crystal & symmetry & system & theory & remark & result & lab value \\
\hline
orthorhombic Al$_3$GaSb$_2$As$_2$ & Fmm2 & (001) biaxial strain, ε = -0.8% & HSE06@PBE & - & computed smallest direct gap 1.093 eV & - \\
GaBP2 & R3m & -2% biaxial strain in the (0001) plane & r2SCAN & - & volume 15.5 Å³ per atom & - \\
trigonal PdMoTe$_4$ & P$\bar{3}$m1 & - & PBE & - & density of states within about 0.2 eV of the Fermi level 0.650 states/eV per atom & - \\
rutile MgF$_2$ & P4$_2$/mnm & (001) biaxial strain, ε = -1% & LDA & - & volume 10.6 Å³ per atom & unstrained MgF2 (P42/mnm): volume 10.73 Å³/atom (diffraction) \\
MgZnO2 & Pmn21 & -3% uniaxial strain along [010] & PBE & - & lowest optical phonon at the zone centre (negative if imaginary) 109.4 cm⁻¹ & - \\
rhombohedral Sc$_3$GaO$_6$ & R3 & - & PBEsol & - & computed smallest direct gap 4.426 eV & - \\
In & Im-3m & - & PBE & - & density of states within about 0.2 eV of the Fermi level 0.501 states/eV per atom; mean Fermi velocity 13.89 10⁵ m/s; elastic constant C11 34.17 GPa; elastic constant C12 35.14 GPa; elastic constant C44 9.20 GPa & - \\
vacancy-ordered double perovskite Cs$_2$SnCl$_6$ & - & (001) biaxial strain, ε = +1.5% & r2SCAN & - & density 3.416 g/cm³; mean distance to the nearest neighbour 2.732 Å; shortest distance from Cl to its first shell of neighbours 2.449 Å; longest distance from Cl to its first shell of neighbours 2.458 Å; strain normal to the (001) plane -1.435 % & - \\
tetragonal Ru$_2$MoSi$_6$ & I4/mmm & - & MACE-MPA-0 (machine-learned potential) & without LO-TO splitting & highest zone-center phonon frequency 389 cm⁻¹ & - \\
GaTe & - & sheet, at the lattice parameters of GaSe & HSE06@PBE & - & ionization potential 4.63 eV & - \\
rhombohedral CdPbSSe & R3m & - & PBEsol & - & lowest optical phonon at the zone centre (negative if imaginary) 64.75 cm⁻¹ & - \\
tetragonal NaAg$_2$PS$_4$ & I$\bar{4}$2m & under uniaxial strain of -3.6% in the [001] direction, other dimensions fixed & LDA & - & mean distance to the nearest neighbour 2.227 Å; shortest distance from S to its first shell of neighbours 2.042 Å; longest distance from S to its first shell of neighbours 2.042 Å & - \\